First-principles data

At the SCAN level, the zinc-blende GaP(110) surface (9.6 Å thick film) shows an ionization potential (IP) of 5.59 eV. When it is measured, the ionisation energy is 5.95 eV ((110) face). According to DFT-PBEsol, the (11-20) surface of TlInS2-II (R-3m) (7.7 Å film) has an ionization potential (IP) of 5.51 eV. At the rev-vdW-DF2 level, a sheet of Ge2TeSe (Pmc21) (1 layer) shows an ionization potential (IP) of 4.50 eV. At the rSCAN level, a sheet of SnPbSSe shows an ionization potential (IP) of 4.28 eV.